| Formula | Space group | System | Theory | Remark | Result | observed |
|---|---|---|---|---|---|---|
| Ga2ScAlO6 | C2/m | - | PBEsol | - | effective mass of electrons 0.34 mₑ | - |
| Co5Ga3 | Cmmm | - | BLYP | - | calculated band-gap energy 0.00 eV | - |
| tetragonal Pd₄SbSn | P4mm | - | OFR2 | - | formation enthalpy -0.43 eV per atom | - |
| tetragonal CrRu₈ | I4/mmm | - | r2SCAN | - | volumetric mass density 11.89 g/cm³; avg. NN distance rNN 2.644 Å; length of lattice vector a 7.995 Å; c-axis length 3.761 Å; average Cr-site bond length (12 nearest neighbors) 2.649 Å | - |
| hexagonal Fe₆GaGe₂ | P6̄2m | - | r2SCAN | doubtful: it relaxed to a cell whose proportions differ from the given one's by over 8% | D(E) averaged from about 0.2 eV below to about 0.2 eV above EF 0.476 states/eV per atom; spin polarisation in the vicinity of the Fermi level -54.26 %; maximum spin magnetic moment on a single atom 2.756 Bohr magnetons | - |
| ScMo2AlIn3 | Cmmm | Cmmm order with 25% unlike pairs | PBEsol | - | formation enthalpy -0.06 eV per atom | - |
| Na2Hg2GeSn | P-6m2 | - | HSE06 | - | D(E) averaged from about 0.2 eV below to about 0.2 eV above EF 0.245 states/eV per atom | - |
| tetragonal zirconium monosulfide | P4/nmm | -2% [100] uniaxial strain | PBEsol | - | D(E) averaged from about 0.2 eV below to about 0.2 eV above EF 0.654 states/eV per atom; average band velocity magnitude at EF 4.967 10⁵ m/s; strain energy Es 1.785 meV per atom; uniaxial tensile stress (negative in compression) -1.857 GPa | - |
| InGaS3 | P61 | - | M08-SO | - | calculated band-gap energy 5.20 eV | band gap = 2.73 eV (imaging spectroscopic ellipsometry) |
| tetragonal Pd₅Ti₃ | P4/mmm | - | PBEsol | - | V/N 15.0 Å³ per atom | - |
| Pb5Te2I6 | C2/m | - | HSEsol | - | calculated band-gap energy 1.37 eV | - |
| MgAl2GeO6 | R-3 | - | HSE06 | - | calculated band-gap energy 6.68 eV | - |
| tetragonal Co₄SnZn₃ | I4/mmm | constrained to the Rh₄Zn₃Sn lattice | SCAN+rVV10 | - | D(E) averaged from about 0.2 eV below to about 0.2 eV above EF 0.545 states/eV per atom | - |
| rhombohedral sulphur | R3̄ | under 4 GPa pressure | HSE06+D3 | - | calculated minimum direct band gap 2.973 eV | - |
| hexagonal Co₃Rh | P6̄m2 | -1% [0001] uniaxial strain | r2SCAN+rVV10 | - | calculated band-gap energy 0.00 eV | - |
| tetragonal Eu₃MgPt₄ | P4/mmm | - | PBEsol | doubtful | D(E) averaged from about 0.2 eV below to about 0.2 eV above EF 2.942 states/eV per atom | - |
| Co3Mo3Pt2 | Pmm2 | - | MACE-MPA-0 (machine-learned potential) | - | formation enthalpy 0.00 eV per atom | - |
| Ca2ScIn9 | I4/mmm | - | SevenNet-l3i5 (machine-learned potential) | - | lowest optical phonon frequency at Γ (imaginary shown as negative) 21.27 1/cm | - |
| BaSrSe2O8 | P-3m1 | on the lattice of BaSrS2O8 | PBEsol | - | elastic stiffness constant C33 111.5 GPa; elastic stiffness constant C44 26.25 GPa; Poisson's ratio (Hill) 0.388; longitudinal wave velocity of the polycrystalline aggregate 4.910 km s⁻¹; transverse elastic wave velocity in the polycrystal 2.103 km s⁻¹; Debye temperature from elastic constants 276.9 K | - |
| monoclinic C₃Cl₃N₃ | C2/c | - | r2SCAN+D3(BJ) | doubtful: it includes the strain energy of another functional's geometry | formation enthalpy -0.08 eV per atom | - |
| Zr2GeC MAX phase | P63/mmc | - | r2SCAN | - | elastic stiffness constant C33 267.2 GPa; elastic stiffness constant C44 101.7 GPa; Poisson's ratio (Hill) 0.249; longitudinal wave velocity of the polycrystalline aggregate 6.405 km s⁻¹; transverse elastic wave velocity in the polycrystal 3.701 km s⁻¹; Debye temperature from elastic constants 479.9 K | - |
| Ta2MoO8 | Cmm2 | - | v2-sregTM | doubtful | effective mass of electrons 3.01 mₑ | - |
| cubic potassium magnesium chloride | Pm3̄m | - | PBEsol | - | bulk modulus 35 GPa | - |
| tetragonal BiNdTe | P4/nmm | - | r2SCAN | - | calculated band-gap energy 0.00 eV | - |
| hexagonal Co₆Ge₆U | P6/mmm | +1.6% [112̄0] uniaxial strain | r2SCAN | - | D(E) averaged from about 0.4 eV below to about 0.4 eV above EF 0.850 states/eV per atom; spin polarisation in the vicinity of the Fermi level -12.64 %; maximum spin magnetic moment on a single atom 1.663 Bohr magnetons | - |
| monoclinic FNaO₂Se | P2₁/m | - | PBEsol | - | effective mass of electrons 1.70 mₑ | - |
| VIr3Ga2 | P4/mmm | at 5 GPa | PBEsol | - | bulk modulus 284 GPa | - |
| trigonal Al₆Cu₃Pt | P3m1 | - | PET-OMat-S (machine-learned potential) | - | lowest optical phonon frequency at Γ (imaginary shown as negative) 67.46 1/cm | - |
| monoclinic ordered Zr₀.₇₅Hf₀.₂₅Se₀.₅Te₁.₅ | P2/m | under biaxial strain of +1.2% in the (010) plane | r2SCAN+rVV10 | - | longest Te bond length in the first coordination shell 2.928 Å; perpendicular strain ε⊥ along the (010) normal -0.344 % | - |
| monoclinic CrF₅Mg | C2/c | ↑↑ spin arrangement | LDA | - | maximum spin magnetic moment on a single atom 2.678 Bohr magnetons | - |
| hexagonal Co₄FePd | P6/mmm | - | rVV10 | - | calculated band-gap energy 0.00 eV | - |
| tetragonal Al₃Pt₄Ti | P4/mmm | - | mBEEF | doubtful: it includes the strain energy of another functional's geometry | formation enthalpy -1.13 eV per atom | - |